Computed values

Task: estimate the r2SCAN result for orthorhombic AuP3Si2 (Imm2, orthorhombic).
Answer: E_f -0.2 eV per atom

Task: estimate the r²SCAN+U+rVV10 result for monoclinic Cl8CuMn3 (C2/m, monoclinic).
Answer: volume per atom 21 Å³/atom

Task: estimate the r²SCAN+rVV10 result for Cs2Sn2Se5 (C2).
Answer: E_f -0.9 eV per atom

Task: estimate the r2SCAN result for monoclinic CoGeNaO4 (P2/m, monoclinic) (no spin).
Answer: B_0 105 GPa

Q: What does r2SCAN give for hexagonal InPtSc (P-62m, hexagonal)?
A: The E_f is -1.0 eV per atom.

Q: What does r²SCANh give for monoclinic O4ScW (C2/m, monoclinic)?
A: The theoretical energy band gap is 1.8 eV.

Q: What does PBE give for half-Heusler magnesium silver antimonide?
A: The theoretical energy band gap is 0.0 eV.
In the lab, MgAgSb (I-4c2) shows a band gap of 0.16 eV (estimate from experiment).

Task: estimate the PBE result for tetragonal BeMnRh2 (P4/mmm, tetragonal).
Answer: density 9.26 g/cm3, decomposition energy (negative if stable) 12 meV/atom, cohesive energy per atom 5.19 eV per atom and density of states at the Fermi level 0.85 per eV per atom